Compound & Space group & Case & Functional & Volume [Å³ per atom] & measured \\
\hline
TiPt$_2$Zn & Fm-3m & - & DFT (r2SCAN) & 14.9 & - \\
defect chalcopyrite HgGa$_2$Se$_4$ & - & - & optB86b-vdW & 25.9 & - \\
Cs$_2$Cu$_5$Au$_{12}$ & R-3m & - & DFT-PBE & 19.8 & - \\
As$_2$Se & Cmcm & - & r²SCAN+D4 & 27.0 & - \\
Zr$_3$Tc$_2$Ga$_3$B & P6$_3$/mcm & - & DFT (r2SCAN) & 15.8 & - \\
NiIrGaGe & R3 & - & DFT (r2SCAN) & 13.6 & - \\
YO & Fm-3m & - & r²SCAN+rVV10 & 13.7 & - \\
Hf2TaSe2S4 & R-3m & - & DFT (r2SCAN) & 23.5 & - \\
Mn$_3$Fe$_6$Ga$_3$Ge$_2$ & Pmmm & - & DFT (r2SCAN) & 12.9 & - \\
Rh$_7$Ga$_8$ & I4/mmm & - & DFT (r2SCAN) & 13.7 & - \\
Ti2Sn & P63/mmc & - & DFT (r2SCAN) & 18.2 & volume = 17.81 Å³/atom (diffraction) \\
Ca$_3$La$_8$N$_9$H$_2$ & R3m & - & r²SCAN+rVV10 & 17.9 & - \\
La$_3$Th$_2$C$_3$ & R-3m & - & r²SCAN+rVV10 & 25.0 & - \\
LuOF & P4/nmm & - & r²SCAN+D4 & 12.6 & - \\
CsLiPt$_3$Ga$_4$ & P4/mmm & - & DFT-PBE & 22.1 & - \\
AgSnSb$_2$Te$_5$ & P3m1 & - & r²SCAN+rVV10 & 29.9 & - \\
ordered W$_{0.5}$Mo$_{0.5}$C & P-6m2 & - & DFT (r2SCAN) & 10.4 & - \\
MgPd$_2$Ga & Fm-3m & - & DFT (r2SCAN) & 14.9 & - \\
KInZr2O6 & P-1 & - & r²SCAN+rVV10 & 15.9 & - \\
LiAc2Rh3 & R-3m & - & DFT (r2SCAN) & 20.0 & - \\
LaPd2Ga3 & P6/mmm & - & DFT (r2SCAN) & 18.3 & volume = 18.29 Å³/atom (diffraction) \\
CaPd$_3$ & Pnma & ISPIN = 1 & DFT (r2SCAN) & 18.1 & - \\
BaBi$_2$O$_6$ & P-31m & - & optB86b-vdW & 17.6 & - \\
Si$_4$O$_7$Br$_2$ & C2 & - & DFT (r2SCAN) & 20.6 & - \\
PbCdCl$_6$ & P312 & - & r²SCAN+rVV10 & 27.5 & - \\
W$_2$N$_3$ & R-3m & - & DFT (r2SCAN) & 11.2 & - \\
half-Heusler YPdSb & F-43m & - & r²SCAN+rVV10 & 23.4 & - \\
NpSiTe & P2$_1$/m & - & DFT (r2SCAN) & 25.7 & - \\
TlScSe2 & R-3m & - & r²SCAN+rVV10 & 25.6 & - \\
chalcopyrite MgSiP$_2$ & I-42d & - & r²SCAN+rVV10 & 20.7 & volume = 20.65 Å³/atom (diffraction) \\
Li$_2$CaGeO$_4$ & I-42m & - & DFT (r2SCAN) & 10.8 & volume = 10.89 Å³/atom (diffraction) \\
BaHF & F-43m & - & vdW-DF-cx & 19.8 & - \\